At the r2SCANh level, Zr2N2Te (Immm) (+1% biaxial strain in the (001) plane) shows a calculated minimum vertical band gap of 1.349 eV and a median energy of optical transitions of 4.913 eV. At the r2SCAN+rVV10 level, Mo3VSe8 (Imm2) shows an atomic volume of 20.5 Å3/atom. At the r2SCAN+D3(BJ) level, C5H8F4N2O (C2/c) (-0.75% biaxial strain in the (001) plane) (remark: doubtful) shows a me* of 2.84 m_0. At the PBEsol level, CuGe4 (P3121) shows an atomic volume of 17.4 Å3/atom. At the HSE06 level, CoGeO3 (Cmcm) (on the lattice of MnGeO3) shows a largest local magnetic moment (spin contribution) of 2.723 Bohr magnetons. Measurements on unstrained CoGeO3 (C2/c) find an ordered moment of 2.86 μB (single crystal, for Co, 3 K, single-crystal neutron diffraction). At the LDA level, NiIr2Se4 (C2/m) (-2.4% uniaxial strain along [001]) shows a DOS within ~0.2 eV of EF of 0.721 states/eV per atom. According to MS1, Fe2Si (P-3m1) (remark: doubtful) has a magnetic moment of 0.67 μB/atom. According to HSE06, Zr2InN (P63/mmc) (+0.8% biaxial strain in the (0001) plane) has a calculated band gap of 0.00 eV. According to EAM (force field), Zr2Fe3Ni (R-3m) (remark: not the ground state) has an elastic tensor component C44 of 92.65 GPa, a Voigt-Reuss-Hill Poisson ratio ν_VRH of 0.292, a polycrystalline longitudinal sound velocity of 6.145 km/s, a shear sound speed (polycrystalline) of 3.330 km/s and an elastic Debye temperature θD of 463.1 K. At the HSEsol level, Al3PAs2 (P-3m1) shows a calculated band gap of 0.00 eV. At the r2SCAN level, MnPd3PtNi3 (P-4m2) (on the lattice of MnFe3PtNi3) (remark: doubtful) shows a magnetic moment of 0.86 μB/atom. According to optB88-vdW, PtSe2 (Pnnm) has an atomic volume of 21.6 Å3/atom. Experimentally, PtSe2 (P-3m1) has a volume of 20.18 Å³/atom (diffraction). According to r2SCAN+rVV10+SOC, 1T-NbSe2 (P-3m1) (+2.4% uniaxial strain along [1-100], other dimensions held) has a DOS within ~0.2 eV of EF of 0.638 states/eV per atom and an average band velocity magnitude at EF of 4.281 10⁵ m/s. According to SevenNet-l3i5 (machine-learned potential), TiCo6Al6 (Immm) (-2% biaxial strain in the (001) plane) has an atomic volume of 12.5 Å3/atom. According to HSE06, Mg2Hg2SSe3 (P3m1) has a calculated minimum vertical band gap of 1.077 eV. At the PBEsol level, La2HfRh4Pb3 (P-4m2) shows an atomic volume of 22.1 Å3/atom. At the HSEsol level, ordered Mg0.5Hg0.5Se (Cc) shows a calculated band gap of 1.40 eV. At the PBEsol level, Ti3TaCo4Al4 (Pmm2) (-0.5% biaxial strain in the (001) plane) shows a DOS within ~0.4 eV of EF of 0.991 states/eV per atom, an E(ε) − E(0) of 0.382 meV per atom and an average in-plane stress (σxx + σyy)/2 (tensile > 0) of -1.026 GPa. At the PBEsol level, monoclinic Y2O3 (at 20 GPa) shows a me* of 1.18 m_0. According to LDA, MnCuZn6 (P4/mmm) (+3% biaxial strain in the (001) plane, other dimensions held) has a DOS within ~0.2 eV of EF of 0.358 states/eV per atom, a spin polarization near the Fermi level of -25.29 % and a largest local magnetic moment (spin contribution) of 2.937 Bohr magnetons. According to WC, HfW2TaC4 (C2/m) has a DOS within ~0.2 eV of EF of 0.258 states/eV per atom. At the HSEsol level, BiI3-type FeCl3 (remark: not the ground state) shows a largest local magnetic moment (spin contribution) of 4.081 Bohr magnetons. Experimentally, FeCl3 (R-3) has an ordered moment of 4.3 μB (for Fe, 4.2 K, neutron diffraction). According to r2SCAN, W3Pd2 (I4/mmm) (+3% biaxial strain in the (110) plane) has an εzz (z normal to the (110) plane) of -5.039 %. At the r2SCAN+D3(BJ) level, Ta2GeSeTe (P3m1) shows a DOS within ~0.2 eV of EF of 0.312 states/eV per atom, a modulus of rigidity (Hill average) of 30.18 GPa, a Young's modulus (Voigt–Reuss–Hill average) of 76.35 GPa, an elastic tensor component C11 of 140.7 GPa, an elastic tensor component C12 of 39.68 GPa and an elastic tensor component C13 of 23.88 GPa. At the LDA level, Ca3GeO5 (P-43m) shows a reciprocal of the direction-averaged inverse hole effective mass of 1.971 m_0. At the rMS-RPBEl level, HgTe (P42/mnm) shows a calculated band gap of 0.00 eV. As measured, HgTe (F-43m) has a band gap of 0.0 eV (300 K). According to HSE06, Ag4CdHgSn2S4Se4 (P1) (at 2 GPa) has a calculated minimum vertical band gap of 0.931 eV. At the PBEsol level, Cu2ZnY2S5 (Cm) shows a ρ_calc of 4.263 g/cc, a mean nearest-neighbor separation of 2.345 Å, an a-axis length of 18.90 Å, a b-axis lattice constant of 3.997 Å, a c lattice constant of 5.580 Å and a lattice angle β of the conventional cell of 101.3 deg. According to BLYP+SOC, MnTiSb2 (P-3m1) (spins parallel) has a magnetic moment of 0.81 μB/atom. At the HSE06 level, K3Na6SbAs2O12 (I222) shows an atomic volume of 15.8 Å3/atom. According to DD-r2SCANH, Sr8SnPbO12 (R-3) has an energy at which optical absorption first reaches 10 per micrometre of 5.363 eV, a reflectance R at λ = 589 nm of 8.973 %, an index of refraction n for 589 nm light of 1.855, a k (589 nm) of 0.000, an index of refraction n for 193 nm light of 2.036 and a k (193 nm) of 0.166. According to MACE-MPA-0+D3(BJ) (machine-learned potential), Cd3Sn3S4Se2 (C2/m) has an atomic volume of 23.0 Å3/atom.